Simulation summary

compound & space group & case & method & remark & result & observed \\
\hline
ScGa4Al3N8 & Cm & neutral Al vacancy defect (site 1 of 3), supercell of 32 atoms & HSE06 hybrid DFT & doubtful: the cell, or its vacuum, may be too small for this result & theoretical widest band gap in the vicinity of the Fermi level 2.177 eV; theoretical energy gap between occupied and unoccupied states 2.177 eV; total spin moment per cell 1 μ_B; maximum site-projected spin moment 0.326 μ_B & - \\
NiGaAlO4 & Imma & - & r2SCAN-L & not the ground state & theoretical widest band gap in the vicinity of the Fermi level 1.750 eV; theoretical energy gap between occupied and unoccupied states 1.750 eV & - \\
KNaZnO2 & C2/c & Se replacing O, 12.5% Se doping & HSE06 hybrid DFT & - & theoretical widest band gap in the vicinity of the Fermi level 2.921 eV; theoretical energy gap between occupied and unoccupied states 2.921 eV & - \\
ZnSiO3 ilmenite & - & - & HSE06 hybrid DFT & - & theoretical widest band gap in the vicinity of the Fermi level 5.937 eV; theoretical energy gap between occupied and unoccupied states 5.937 eV & - \\
AgNCO & Cmcm & Na replacing Ag, 8.33% Na doping & r2SCAN+rVV10 & - & theoretical widest band gap in the vicinity of the Fermi level 2.483 eV; theoretical energy gap between occupied and unoccupied states 2.483 eV & undoped AgNCO (Cmcm): optical gap 4.0 eV (optical) \\
MgTl2SnTe4 & I-42m & - & LAK & - & theoretical widest band gap in the vicinity of the Fermi level 1.131 eV; theoretical energy gap between occupied and unoccupied states 1.131 eV & - \\
wurtzite ZnSe & - & Te replacing Se, sublattice concentration 1/18 & HSE06 hybrid DFT & - & theoretical widest band gap in the vicinity of the Fermi level 2.297 eV; theoretical energy gap between occupied and unoccupied states 2.297 eV & undoped ZnSe (wurtzite, P63mc): band gap 2.8 eV \\
chalcopyrite CuInSe2 & I-42d & W replacing Cu, 10% W doping & HSE06 hybrid DFT & - & theoretical widest band gap in the vicinity of the Fermi level 0.661 eV; theoretical energy gap between occupied and unoccupied states 0.000 eV & undoped CuInSe2 (chalcopyrite, I-42d): band gap 1.02 eV (approximate) \\
InGa5P6 & P2 & neutral antisite In on the Ga sublattice (site 2 of 3), supercell of 24 atoms & HSE06 hybrid DFT & - & theoretical widest band gap in the vicinity of the Fermi level 2.244 eV; theoretical energy gap between occupied and unoccupied states 2.244 eV & - \\
Cu2B2SSe3 & C2 & Te substituting for S, 1 in 4 & DD-RSH-CAM & - & theoretical widest band gap in the vicinity of the Fermi level 2.583 eV; theoretical energy gap between occupied and unoccupied states 2.583 eV & - \\
Pb7S2Se2Te3 & C2/m & neutral Te vacancy defect (site 2 of 2), supercell of 42 atoms & HISS & doubtful & theoretical widest band gap in the vicinity of the Fermi level 0.547 eV & - \\
Ca3SiO & Pm-3m & neutral Si vacancy, 40-atom cell & revPBE0 & doubtful: the moment doesn't fit the electron count, so bands are partly filled on this k-mesh & theoretical widest band gap in the vicinity of the Fermi level 0.507 eV; theoretical energy gap between occupied and unoccupied states 0.000 eV; total spin moment per cell 1.5 μ_B; maximum site-projected spin moment 0.024 μ_B & undoped Ca3SiO (Pnma): band gap 0.87 eV (powder, diffuse reflectance) \\
Bi3Sb3Se2Te7 & P1 & neutral Bi interstitial, supercell of 30 atoms & HSE06+D3(BJ) & - & theoretical widest band gap in the vicinity of the Fermi level 0.468 eV; theoretical energy gap between occupied and unoccupied states 0.000 eV & - \\
RbBaBr3 & Pmmn & - & r2SCAN meta-GGA & - & theoretical widest band gap in the vicinity of the Fermi level 4.729 eV; theoretical energy gap between occupied and unoccupied states 4.729 eV & - \\
Zn4As2Se & Cmcm & Al replacing Zn (4-fold site), sublattice concentration 1/16 & HSE06 hybrid DFT & - & theoretical widest band gap in the vicinity of the Fermi level 1.099 eV; theoretical energy gap between occupied and unoccupied states 0.000 eV & - \\
NaLi2InF6 & R3 & - & GW (G0W0 from HSE06) & - & theoretical widest band gap in the vicinity of the Fermi level 10.20 eV; theoretical energy gap between occupied and unoccupied states 10.20 eV & - \\